Calculated properties

- LiPO2H2 in C2/m: HSE06@PBE calculated band gap 6.74 eV
- rock-salt RbBr in Fm-3m: B3LYP calculated band gap 5.92 eV [experimental value: band gap = 7.4 eV (rocksalt)]
- pseudocubic CdIn2Se4, -1.2% uniaxial strain along [100]: PBE0 calculated band gap 2.46 eV [experimental value: unstrained CdIn2Se4 (P-42m): band gap = 1.55 eV (photocurrent spectral response in a photoelectrochemical cell)]
- rutile HfO2, +0.8% biaxial strain in the (001) plane: GW (G0W0 from PBE) calculated band gap 5.70 eV [experimental value: unstrained HfO2 (monoclinic, P21/c): band gap = 5.7 eV]
- BaPbSn2O6 in P4/mmm, No. 123, +1.6% uniaxial strain along [110]: PW91 calculated band gap 0.72 eV
- ilmenite NaNbO3: HSE06@PBE calculated band gap 6.13 eV [experimental value: NaNbO3 (Pbcm): band gap = 3.26 eV]
- ordered Cd0.4Zn0.6Se0.2Te0.8 in R3m, No. 160, at 0.5 GPa: PBEsol calculated band gap 0.52 eV
- chalcopyrite CuGaS2 in I-42d, No. 122: LDA calculated band gap 0.44 eV [experimental value: band gap = 2.43 eV (chalcopyrite)]
- rock-salt CdS in Fm-3m, No. 225: B3LYP calculated band gap 1.35 eV [experimental value: CdS (wurtzite, P63mc): band gap = 2.45 eV (direct)]
- ZrTi2N3 in P-3m1, No. 164, at 7.5 GPa: PW91 calculated band gap 0.00 eV
- ordered In0.25Ga0.75As0.5Sb0.5 in Cmm2, No. 35, +2% biaxial strain in the (001) plane, other dimensions held: B3LYP calculated band gap 0.00 eV
- MgTiO3 in P4mm, No. 99, at 15 GPa: GW (G0W0 from PBE) calculated band gap 3.90 eV [experimental value: MgTiO3 (geikielite, R-3) at ambient pressure: band gap = 3.7 eV]